Computed values

## H4Hg2N2BrCl (Pmm2)
r2SCAN+D3(BJ) results
volume: 15.8 Å^3/atom

## CsRb3Br4F4 (Amm2)
HSE results
volume: 28.8 Å^3/atom

## HfZrSe3 (#148)
GGA-PBEsol results
volume: 22.5 Å^3/atom

## HgGeSe (#31)
PET-MAD-S 1.6+D3(BJ) (machine-learned potential) results
volume: 26.0 Å^3/atom

## Ru3Ir (#187)
GGA-PBEsol results
volume: 13.5 Å^3/atom

## AgAl (#12)
PET-MAD-S 1.6 (machine-learned potential) results
volume: 16.5 Å^3/atom
observed: AgAl (R-3m): volume = 17.18 Å³/atom (diffraction)

## Ti3Co3Ni2Al2 (#12)
PET-OMat-S (machine-learned potential) results
volume: 12.8 Å^3/atom

## Sc4IrAu2In (#12)
SevenNet-l3i5 (machine-learned potential) results
volume: 19.9 Å^3/atom

## AgAu2VSe4 (#111)
SCAN+rVV10 results
volume: 26.1 Å^3/atom

## Cs2LaBiSe4 (#10)
HSE results
volume: 35.2 Å^3/atom

## Y2Se2Te (Immm)
r²SCAN results
volume: 32.2 Å^3/atom

## Hf2RhZn (P4/mmm)
SevenNet-0 (machine-learned potential) results
volume: 17.8 Å^3/atom

## VRu2Ni (#123)
PET-OMat-S (machine-learned potential) results
volume: 12.8 Å^3/atom

## CdZnTe2 (I-42d)
GGA-PBEsol results
volume: 30.9 Å^3/atom

## ZrTiFe2Ir2Ga2 (#115)
PET-OMat-S (machine-learned potential) results
volume: 14.3 Å^3/atom

## Ge2Bi3SbTe8 (#6)
r2SCAN+rVV10 results
volume: 32.3 Å^3/atom

## Mg2Sn2GeO8 (C2/m)
GGA-PBEsol results
volume: 11.8 Å^3/atom

## TiNi5 (#216)
OFR2 results
volume: 11.3 Å^3/atom

## Cs2NbI6 (#225)
r²SCAN results
volume: 44.0 Å^3/atom

## Ti5Nb4 (Fmmm)
GGA-PBEsol results
volume: 16.9 Å^3/atom

## In3Ga2P4Sb (#8)
SevenNet-l3i5+D3(BJ) (machine-learned potential) results
volume: 25.1 Å^3/atom

## MgLaCuP2 (#156)
HSE results
volume: 20.6 Å^3/atom

## Fe2Ge (#189)
PET-OMat-S (machine-learned potential) results
volume: 12.6 Å^3/atom

## Ca5RhPd4 (#123)
GGA-PBEsol results
volume: 20.4 Å^3/atom